PBEsol predicts that BaSi6N8O [Imm2, orthorhombic] (at 9 GPa) (remark: without LO-TO splitting) has a highest zone-center phonon of 1161 cm-1.
HSE06 gives Na4Au2PSb [Amm2, orthorhombic] (remark: without LO-TO splitting) a highest zone-center phonon of 320 cm-1.
PBEsol gives Zr3PtGa5 [P-62m, hexagonal] (remark: without LO-TO splitting) a highest zone-center phonon of 240 cm-1.
MACE-MPA-0 (machine-learned potential) gives ZnRh2In [Fm-3m, cubic] (remark: without LO-TO splitting) a highest zone-center phonon of 185 cm-1.
PET-OMat-S (machine-learned potential) gives TiRhPtAl [I-4m2, tetragonal] (remark: without LO-TO splitting) a highest zone-center phonon of 316 cm-1.
Experimentally, unstrained SnO2 (rutile, P42/mnm) has a highest zone-centre phonon of 779.5 cm⁻¹ (powder, 80 K, Raman spectroscopy). HISS predicts that tetragonal rutile tin dioxide ((100) plane strained biaxially by +1.5%) (remark: without LO-TO splitting) has a highest zone-center phonon of 802 cm-1.
Measurements on unstrained GaTe (C2/m) find a highest zone-centre phonon of 284 cm⁻¹ (Raman scattering). PBEsol gives rock-salt GaTe [Fm-3m] (-1% uniaxial strain along [111]) (remark: without LO-TO splitting) a highest zone-center phonon of 93 cm-1.
MACE-MPA-0 (machine-learned potential) gives Nb7Pt [I4/mmm] (on the lattice of V7Pt) (remark: without LO-TO splitting) a highest zone-center phonon of 367 cm-1.
Measurements on unstrained CuGaSe2 (I-42d) find a highest zone-centre phonon of 257 cm⁻¹ (polarised infrared reflectivity). optB88-vdW gives chalcopyrite copper gallium diselenide ((100) plane strained biaxially by +1%) (remark: without LO-TO splitting) a highest zone-center phonon of 231 cm-1.
PBEsol gives InAl3P3Sb [Amm2, orthorhombic] (remark: without LO-TO splitting) a highest zone-center phonon of 396 cm-1.
PBEsol predicts that GeSi6C [R3m, rhombohedral] (at 5 GPa) (remark: without LO-TO splitting) has a highest zone-center phonon of 760 cm-1.
r2SCAN predicts that YZrF6 [Fm-3m] (remark: without LO-TO splitting) has a highest zone-center phonon of 530 cm-1.